First-principles data

r²SCAN+rVV10 gives KMgI2Cl (P21/m) a cell volume per atom of 33.7 Å³ per atom.
DFT (r2SCAN) predicts that CaScSn2 (No. 38) has a cell volume per atom of 26.6 Å³ per atom.
DFT (r2SCAN) gives TiNi3Ga2 (No. 164) a cell volume per atom of 12.3 Å³ per atom.
DFT (r2SCAN) predicts that VCuAu2 (No. 123) has a cell volume per atom of 15.2 Å³ per atom.
r²SCAN+rVV10 predicts that K3PuCl6 (No. 148) has a cell volume per atom of 34.0 Å³ per atom.
DFT (r2SCAN) predicts that Sr12Au6Al (No. 204) has a cell volume per atom of 36.1 Å³ per atom.
r²SCAN+rVV10 gives FrInBi2 (No. 15) a cell volume per atom of 40.3 Å³ per atom.
DFT (r2SCAN) predicts that Rh2ZnAl (No. 123) has a cell volume per atom of 13.2 Å³ per atom.
DFT (r2SCAN) gives GdRuO3 (Pnma) a cell volume per atom of 11.7 Å³ per atom.
DFT (r2SCAN) gives MgAu8Zn2 (C2/m) a cell volume per atom of 16.8 Å³ per atom.
DFT (r2SCAN) gives TiIn2 (No. 123) a cell volume per atom of 21.9 Å³ per atom.
DFT (r2SCAN) predicts that Y4UP5 (No. 71) has a cell volume per atom of 22.9 Å³ per atom.
DFT (r2SCAN) predicts that YAg2Zn (No. 63) has a cell volume per atom of 20.2 Å³ per atom.
DFT (r2SCAN) gives ErRh3Si2 (Imma) a cell volume per atom of 15.6 Å³ per atom.
r²SCAN+rVV10 gives C11H16N2O4S (P21) a cell volume per atom of 9.3 Å³ per atom.
DFT (r2SCAN) predicts that K5NpO5 (C2) has a cell volume per atom of 19.9 Å³ per atom.
DFT (r2SCAN) gives LaNbSi3 (No. 194) a cell volume per atom of 19.6 Å³ per atom.
DFT (r2SCAN) gives La4Ag2InAl (No. 166) a cell volume per atom of 29.0 Å³ per atom.
r²SCAN+U gives molybdenum pentoxide (No. 82) a cell volume per atom of 13.5 Å³ per atom.
r²SCAN+rVV10 predicts that Ho4Sb3 (No. 220) has a cell volume per atom of 26.7 Å³ per atom. Experiment gives Ho4Sb3 (I-43d) a volume of 26.67 Å³/atom (diffraction).
DFT (r2SCAN) gives Ca2Au4GaAl3 (No. 115) a cell volume per atom of 20.1 Å³ per atom.
r²SCAN+rVV10 gives Rb4TeSe (P4/mmm) a cell volume per atom of 46.4 Å³ per atom.
r²SCAN+rVV10 gives CsCeCdS3 (No. 63) a cell volume per atom of 29.9 Å³ per atom.
r²SCAN+rVV10 predicts that NaPuSn2Cl8 (P-1) has a cell volume per atom of 28.5 Å³ per atom.